Simulation summary

Li$_3$ScCu$_2$Ge$_2$ (I$\bar{4}$2d) by DFT-PBE → volume 14.1 Å³/atom
ReCoGa$_4$ (F222) by DFT (r2SCAN) → volume 13.8 Å³/atom
UZn3P3 (P63/mmc) by DFT-PBE → volume 19.4 Å³/atom
NaRh4As3 (P4/mmm), no spin by DFT (r2SCAN) → volume 16.7 Å³/atom
CsNbCl$_6$ (P$\bar{3}$1c) by DFT-PBE → volume 41.5 Å³/atom
Pd$_2$CuZn (I4/mmm) by r²SCAN+rVV10 → volume 13.3 Å³/atom
MnO2 (C2/m) by DFT-PBE → volume 9.5 Å³/atom; vs measured: MnO2 (P42/mnm): volume 9.21 Å³/atom (diffraction)
1T-ZrSe$_2$ (P$\bar{3}$m1) by r²SCAN+rVV10 → volume 25.6 Å³/atom
KGa$_3$O$_5$ (R32) by DFT (r2SCAN) → volume 11.2 Å³/atom
Cu$_2$TcO$_4$Cl$_3$ (P2$_1$) by DFT (r2SCAN) → volume 19.4 Å³/atom
LuCu$_3$BeS$_4$ (Pc) by hybrid DFT (HSE06) → volume 17.2 Å³/atom
Mg$_2$Hf$_3$Ta$_2$O$_{13}$ (P1), without spin polarization by DFT-PBE → volume 11.2 Å³/atom
Ge$_3$SeS$_5$ (Cc) by HSEsol → volume 26.4 Å³/atom
NaOH (Pnma) by DFT-PBE → volume 12.9 Å³/atom; vs measured: NaOH (P21/m): volume 10.98 Å³/atom (diffraction)
BaMoF$_5$ (C2/c) by DFT-PBEsol → volume 19.0 Å³/atom
CrBTeO$_5$ (P2$_1$/m) by r²SCAN+U → volume 11.9 Å³/atom
KLi2As (Pmmn) by r²SCAN+rVV10 → volume 22.9 Å³/atom
Cs$_3$InSn$_4$ (Cmcm) by DFT (r2SCAN) → volume 49.5 Å³/atom
LiNbO3-type LiOsO$_3$ (R3c) by r²SCAN+rVV10 → volume 9.7 Å³/atom
CaCuHgF$_7$ (R$\bar{3}$) by DFT (r2SCAN) → volume 15.0 Å³/atom
RbNi2As4 (I4/mmm) by r²SCAN+rVV10 → volume 20.9 Å³/atom
Li$_2$Y$_2$MoO$_5$ (C2/c) by r²SCAN+U → volume 13.0 Å³/atom
LiSi4C2N3 (C2221) by DFT (r2SCAN) → volume 9.7 Å³/atom
Cs$_2$HgPt$_2$Se$_4$ (Fmmm) by HSEsol → volume 30.7 Å³/atom